Computed values

## TiWBSe (P-6m2)
PBEsol results
lattice parameter a: 3.291 Å
lattice parameter c: 11.69 Å

## LaY2ScO6 (R3)
PBE results
lattice parameter a: 5.818 Å
lattice parameter c: 14.81 Å

## chalcopyrite AgGaTe2
r²SCAN results
lattice parameter a: 6.355 Å
lattice parameter c: 12.14 Å
density ρ: 5.863 g/cc
mean distance to the closest neighbouring atom: 2.678 Å
average distance from Ga to its 4 nearest neighbors: 2.643 Å
experimental value: a = 6.301, c = 11.96 Å (chalcopyrite, 298 K), density = 6.05 g/cm³ (chalcopyrite, X-ray)

## KF (Fm-3m)
PBE results
lattice parameter a: 5.421 Å
density ρ: 2.422 g/cc
mean distance to the closest neighbouring atom: 2.711 Å
shortest interatomic distance: 2.711 Å
experimental value: a = 5.347 Å (298 K), density = 2.48 g/cm³ (cubic, 298 K)

## tetragonal WSi2 (I4/mmm), Mo substituting for W, 1 in 9
PBEsol results
lattice parameter a: 3.203 Å
lattice parameter c: 7.818 Å
average of the 10 shortest interatomic distances from the doping site: 2.608 Å
volume change per atom: -0.069 %

## W2MoN3 (P-6m2), O-on-N substitution (O_N) (next to 6 W), +2% (0001) epitaxial strain, dopant fraction 1/12
PBEsol results
lattice parameter a: 2.901 Å
lattice parameter c: 8.532 Å
average of the 6 shortest interatomic distances from the doping site: 2.277 Å
volume change per atom: 0.718 %

## Ge3Si2C (P3m1)
PBEsol results
lattice parameter a: 3.709 Å
lattice parameter c: 9.213 Å

## Mg2BiSb3O12 (Cmm2)
r²SCAN results
lattice parameter a: 6.646 Å
cell parameter along the b axis: 6.674 Å
lattice parameter c: 9.397 Å

## Ag3PO4 (P-43n)
PBEsol results
lattice parameter a: 5.972 Å
density ρ: 6.527 g/cc
mean distance to the closest neighbouring atom: 1.856 Å
average distance from P to its 4 nearest neighbors: 1.562 Å
experimental value: a = 6.01 Å (H2_1, diffraction), density = 6.37 g/cm³ (cubic, 298 K)

## Cu (Fm-3m), Al substituting for Cu, 1 in 27
r²SCAN results
lattice parameter a: 3.590 Å
average of the 12 shortest interatomic distances from the doping site: 2.548 Å
volume change per atom: 0.949 %

## Ni3S4 (Fd-3m), Ga-on-Ni substitution (Ga_Ni) (6-fold site), with 16.7% gallium
PBE results
lattice parameter a: 9.587 Å
average of the 6 shortest interatomic distances from the doping site: 2.409 Å
volume change per atom: 4.156 %

## Cu3VSe4 (P-43m), As substituting for Se, 25% As
r²SCAN results
lattice parameter a: 5.592 Å
average of the 4 shortest interatomic distances from the doping site: 2.366 Å
volume change per atom: 0.360 %

## ordered In0.4Al0.6As0.8Sb0.2 (Cm), Te-on-As substitution (Te_As) (site 4 of 4), substitution level 1/12
PBE results
lattice parameter a: 7.453 Å
cell parameter along the b axis: 4.301 Å
lattice parameter c: 17.55 Å
average of the 4 shortest interatomic distances from the doping site: 2.795 Å
volume change per atom: 2.643 %

## B2 RhAl (Pm-3m), Fe substituting for Rh, 1 in 16
PBE results
lattice parameter a: 2.994 Å
average of the 8 shortest interatomic distances from the doping site: 2.537 Å
volume change per atom: -0.813 %

## Hf3S4Se2 (P-3m1)
PBE+D3(BJ) results
lattice parameter a: 3.643 Å
lattice parameter c: 17.56 Å

## PbSi3C4 (P3m1), Bi-on-Si substitution (Bi_Si) (site 3 of 3), substitution level 1/12
PBEsol results
lattice parameter a: 3.276 Å
lattice parameter c: 10.83 Å
average of the 4 shortest interatomic distances from the doping site: 2.215 Å
volume change per atom: 3.926 %

## fcc Ca (Fm-3m)
PBE results
lattice parameter a: 5.528 Å
density ρ: 1.576 g/cc
mean distance to the closest neighbouring atom: 3.909 Å
average distance from Ca to its 12 nearest neighbors: 3.909 Å
experimental value: a = 5.58 Å, density = 1.55 g/cm³ (fc cubic, 293 K)

## TiSiN2O (Cm), F-on-O substitution (F_O) (next to 2 Ti), with 16.7% fluorine
PBE results
lattice parameter a: 5.352 Å
cell parameter along the b axis: 9.635 Å
lattice parameter c: 5.242 Å
average of the 2 shortest interatomic distances from the doping site: 1.936 Å
volume change per atom: 0.083 %

## PbSi2Ge3 (Imm2), As substituting for Ge (next to 2 Pb and 2 Si), 3.7% As
PBEsol results
lattice parameter a: 4.063 Å
cell parameter along the b axis: 12.24 Å
lattice parameter c: 5.827 Å
average of the 4 shortest interatomic distances from the doping site: 2.586 Å
volume change per atom: 0.178 %

## TiNbRu2 (P4/mmm), (001) biaxial strain, ε∥ = +1%
PBEsol results
lattice parameter a: 4.418 Å
lattice parameter c: 3.060 Å

## Nb (Im-3m)
PBEsol results
lattice parameter a: 3.268 Å
density ρ: 8.840 g/cc
mean distance to the closest neighbouring atom: 2.830 Å
average distance from Nb to its 8 nearest neighbors: 2.830 Å
experimental value: a = 3.3 Å (body-centred cubic, 300 K, X-ray diffraction), density = 8.578 g/cm³ (bcc (A2), 293 K)

## Hf3Si2 (P4/mbm), Ti-on-Hf substitution (Ti_Hf) (6-fold site), substitution level 1/18
r²SCAN results
lattice parameter a: 6.986 Å
lattice parameter c: 3.636 Å
average of the 6 shortest interatomic distances from the doping site: 2.713 Å
volume change per atom: -0.800 %

## TiSn3S7Se (Cm), Al-on-Sn substitution (Al_Sn) (next to 6 S), substitution level 1/6
r²SCAN results
lattice parameter a: 12.55 Å
cell parameter along the b axis: 7.494 Å
lattice parameter c: 7.037 Å
average of the 6 shortest interatomic distances from the doping site: 2.442 Å
volume change per atom: -2.795 %

## ordered BiSbSe0.5S0.5Te2, nanosheet
PBEsol results
lattice parameter a: 4.187 Å
mean distance to the closest neighbouring atom: 2.917 Å
thickness t measured between outermost atomic centres: 7.325 Å
average distance from Se to its 3 nearest neighbors: 2.860 Å
average distance from S to its 3 nearest neighbors: 2.743 Å